DFT results

Within PBEsol, In2FeCo9N3 [P-3m1] is found to have an electronic DOS in a window of about ±0.4 eV centered on the Fermi energy of 0.803 states/eV per atom, a near-EF spin polarization of -42.99 % and a highest spin moment of any atom of 3.067 Bohr magnetons.

Within r2SCAN, Y3Cu4Ge4 [Immm] (+3% uniaxial strain along [001], other dimensions held) (remark: doubtful: the average over energy may be far from the value at the Fermi level itself, and can even change the other way) is found to have an electronic DOS in a window of about ±0.4 eV centered on the Fermi energy of 0.212 states/eV per atom.

Within SCAN, WV3O8 [P2/m] is found to have an electronic DOS in a window of about ±0.4 eV centered on the Fermi energy of 0.353 states/eV per atom, a near-EF spin polarization of 88.64 % and a highest spin moment of any atom of 1.406 Bohr magnetons.

Within LDA, Cd4Sn2S3Se3 [No. 8] is found to have an electronic DOS in a window of about ±0.4 eV centered on the Fermi energy of 0.151 states/eV per atom.

Within PBEsol, Sc2Fe17 [No. 166] is found to have an electronic DOS in a window of about ±0.4 eV centered on the Fermi energy of 1.260 states/eV per atom, a near-EF spin polarization of 5.93 % and a highest spin moment of any atom of 2.363 Bohr magnetons.

Within r2SCAN+rVV10, Hf3TiC2S2 [No. 164] is found to have an electronic DOS in a window of about ±0.4 eV centered on the Fermi energy of 0.214 states/eV per atom.

TaNbAsO7F [No. 38] was studied in PBEsol, where its electronic DOS in a window of about ±0.4 eV centered on the Fermi energy equals 0.164 states/eV per atom.

Au3Ag4Zn2In3 [P3m1] was studied in PBEsol, where its electronic DOS in a window of about ±0.4 eV centered on the Fermi energy equals 0.267 states/eV per atom.

Within LDA, HfSb2 [Pnma] is found to have an electronic DOS in a window of about ±0.4 eV centered on the Fermi energy of 0.240 states/eV per atom.

Hf2IrPdSi2 [No. 11] was studied in r2SCAN, where its electronic DOS in a window of about ±0.4 eV centered on the Fermi energy equals 0.487 states/eV per atom and its E − E(P21/c ordering) equals 9.957 meV atom⁻¹.

TiW3S4Se4 [P3m1] was studied in optB88-vdW+SOC, where its electronic DOS in a window of about ±0.4 eV centered on the Fermi energy equals 0.155 states/eV per atom.

TaVPt2Se8 [No. 2] was studied in optB88-vdW, where its electronic DOS in a window of about ±0.4 eV centered on the Fermi energy equals 0.462 states/eV per atom, its near-EF spin polarization equals 44.17 % and its highest spin moment of any atom equals 1.719 Bohr magnetons.

Within r2SCAN, In6N3PAs2 [No. 156] is found to have an electronic DOS in a window of about ±0.4 eV centered on the Fermi energy of 0.101 states/eV per atom.

Within r2SCAN+D3(BJ)+SOC, VW3Se6Te2 [P-6m2] (remark: doubtful: the average over energy may be far from the value at the Fermi level itself, and can even change the other way) is found to have an electronic DOS in a window of about ±0.4 eV centered on the Fermi energy of 0.128 states/eV per atom.

Within PBEsol, AuIn2 [No. 62] is found to have an electronic DOS in a window of about ±0.4 eV centered on the Fermi energy of 0.382 states/eV per atom.

Within HSE06, Ir4Pt6Ni2CuAu3 [No. 1] (under 3 GPa) is found to have an electronic DOS in a window of about ±0.4 eV centered on the Fermi energy of 0.651 states/eV per atom.

LaMnRuP2 [F222] was studied in vdW-DF-C09, where its electronic DOS in a window of about ±0.4 eV centered on the Fermi energy equals 0.655 states/eV per atom.

Within PBEsol, WOs3P6Sb2 [No. 8] is found to have an electronic DOS in a window of about ±0.4 eV centered on the Fermi energy of 0.345 states/eV per atom.

Within SCAN+rVV10, Zr4NO [I41md] (-3% uniaxial strain along [001], other dimensions held) (remark: doubtful: the average over energy may be far from the value at the Fermi level itself, and can even change the other way) is found to have an electronic DOS in a window of about ±0.4 eV centered on the Fermi energy of 0.460 states/eV per atom.

Ti8P2Sb5As [No. 42] was studied in HSE06, where its electronic DOS in a window of about ±0.4 eV centered on the Fermi energy equals 0.507 states/eV per atom.

Within r2SCAN+D3(BJ)-ATM, Pd2AlSn [No. 14] (-1.6% uniaxial deformation along [001]) is found to have an electronic DOS in a window of about ±0.4 eV centered on the Fermi energy of 0.255 states/eV per atom, an E(ε) − E(0) of 1.546 meV atom⁻¹ and a uniaxial stress (+ tensile, − compressive) of -1.728 GPa.

Within PBEsol, Ge7Si6C3 [No. 160] (under 6 GPa) is found to have an electronic DOS in a window of about ±0.4 eV centered on the Fermi energy of 0.152 states/eV per atom.

Pd2AuTe6 [P-31c] was studied in r2SCAN+SOC, where its electronic DOS in a window of about ±0.4 eV centered on the Fermi energy equals 0.512 states/eV per atom.

LaNi2S4 [I41/a] (spins alternating (001) planes) was studied in PBEsol, where its electronic DOS in a window of about ±0.4 eV centered on the Fermi energy equals 0.887 states/eV per atom and its highest spin moment of any atom equals 0.190 Bohr magnetons.

Within SOGGA, Zr4S2Se5Te [P3m1] (-1% biaxial strain in the (0001) plane) is found to have an electronic DOS in a window of about ±0.4 eV centered on the Fermi energy of 0.208 states/eV per atom.

Mn2Pt10AsP [I4/mmm] (spins alternating (101) planes) was studied in HSE06, where its electronic DOS in a window of about ±0.4 eV centered on the Fermi energy equals 0.344 states/eV per atom, its highest spin moment of any atom equals 4.503 Bohr magnetons and its ΔE vs. FM start equals 49.30 meV per Mn atom.

CdMnSn [P4/nmm] was studied in HSEsol (remark: not the ground state), where its electronic DOS in a window of about ±0.4 eV centered on the Fermi energy equals 0.290 states/eV per atom and its highest spin moment of any atom equals 4.359 Bohr magnetons.

NbTe [No. 194] was studied in r2SCAN, where its electronic DOS in a window of about ±0.4 eV centered on the Fermi energy equals 0.643 states/eV per atom.

In experiments on unstrained HfFe6Ge6 (P6/mmm), the ordered moment is 1.9 μB (for Fe, powder neutron diffraction at low temperature). HfFe6Ge6 [No. 191] (biaxial ε∥ = -2.4%, (10-10) plane) was studied in WC, where its electronic DOS in a window of about ±0.4 eV centered on the Fermi energy equals 0.922 states/eV per atom, its near-EF spin polarization equals -43.85 % and its highest spin moment of any atom equals 1.277 Bohr magnetons.

MoTlOF2 [P4/mmm] (P4/mmm order) was studied in LDA (VWN), where its electronic DOS in a window of about ±0.4 eV centered on the Fermi energy equals 0.592 states/eV per atom and its highest spin moment of any atom equals 0.000 Bohr magnetons.

Within r2SCAN, Co5CuTi6 [Cmmm] (+1% biaxial strain in the (100) plane) is found to have an electronic DOS in a window of about ±0.4 eV centered on the Fermi energy of 0.695 states/eV per atom, a near-EF spin polarization of 44.12 % and a highest spin moment of any atom of 1.459 Bohr magnetons.

Within r2SCAN+D3(BJ), C14H10N4Se4 [No. 2] is found to have an electronic DOS in a window of about ±0.4 eV centered on the Fermi energy of 0.125 states/eV per atom.